orthorhombic HfRuGe (Pnma, No. 62), biaxial ε_∥ = +0.5%, (100) plane / DFT-HSE06 / DOS within ~0.4 eV of E_F: 0.176 states/eV per atom
orthorhombic ScBiO4 (Cmmm, No. 65), biaxial ε_∥ = -0.5%, (010) plane / DFT-HSE06 / computed band gap: 1.98 eV
tetragonal TlHBr2 (I4/mcm, No. 140) / WC / elastic stiffness constant C33: 20.47 GPa / elastic stiffness constant C44: 6.95 GPa / Poisson's ratio (Hill): 0.331 / longitudinal sound speed in the polycrystalline material: 2.312 km s⁻¹ / polycrystalline transverse sound velocity: 1.163 km s⁻¹ / Θ_D (elastic): 129.6 K
trigonal ZrMo3S7Te (P3m1, No. 156) / r²SCAN+rVV10 / DOS within ~0.4 eV of E_F: 0.174 states/eV per atom
trigonal NbW3SSe7 (P3m1, No. 156), pressurized to 4.5 GPa / r²SCAN+D3(BJ) / unit-cell parameter a: 3.274 Å / c: 24.66 Å / D_calc: 8.915 g/cm3 / average nearest-neighbor distance: 2.509 Å / distance from niobium to the closest atom in its first coordination shell: 2.549 Å / maximum distance from Nb to its first-shell neighbors: 2.550 Å
cubic Y3Ga5O12 (Ia-3d, No. 230) / SevenNet-0 (machine-learned potential) / cell volume per atom: 12.0 Å3/atom [measured: volume 11.55 Å³/atom (diffraction)]
orthorhombic ZnGeN2 (Pna2_1, No. 33), uniaxial strain ∥ [100]: +0.75% / DFT-r2SCAN / maximum distance from N to its first-shell neighbors: 2.050 Å / strain averaged over the two transverse directions: -0.184 %
tetragonal Pt6SiSb (P4/mmm, No. 123) / MACE-MPA-0 (machine-learned potential) / elastic stiffness constant C11: 200.9 GPa / elastic stiffness constant C12: 249.3 GPa / elastic stiffness constant C13: 190.2 GPa / elastic stiffness constant C33: 265.8 GPa / elastic stiffness constant C44: 31.07 GPa
rhombohedral Lu2GeSe (R-3m, No. 166), fixed Lu2SiSe cell / DFT-PBEsol / Θ_D (elastic): 265.4 K
CrPdP (P-62m), spins up-up-down / DFT-PBEsol / net magnetic moment μ: 0.33 μB/atom
orthorhombic Ca2Ir2Al (Immm, No. 71) / MACE-MPA-0 (machine-learned potential) / polycrystalline shear modulus in the Voigt-Reuss-Hill approximation: 40.33 GPa / Young's modulus (Voigt–Reuss–Hill average): 105.5 GPa / Poisson's ratio (Hill): 0.308 / longitudinal sound speed in the polycrystalline material: 4.294 km s⁻¹ / polycrystalline transverse sound velocity: 2.263 km s⁻¹ / Θ_D (elastic): 274.2 K
tetragonal Mg2PdH4 (I4/mmm, No. 139) / SOGGA11 / B_0: 67 GPa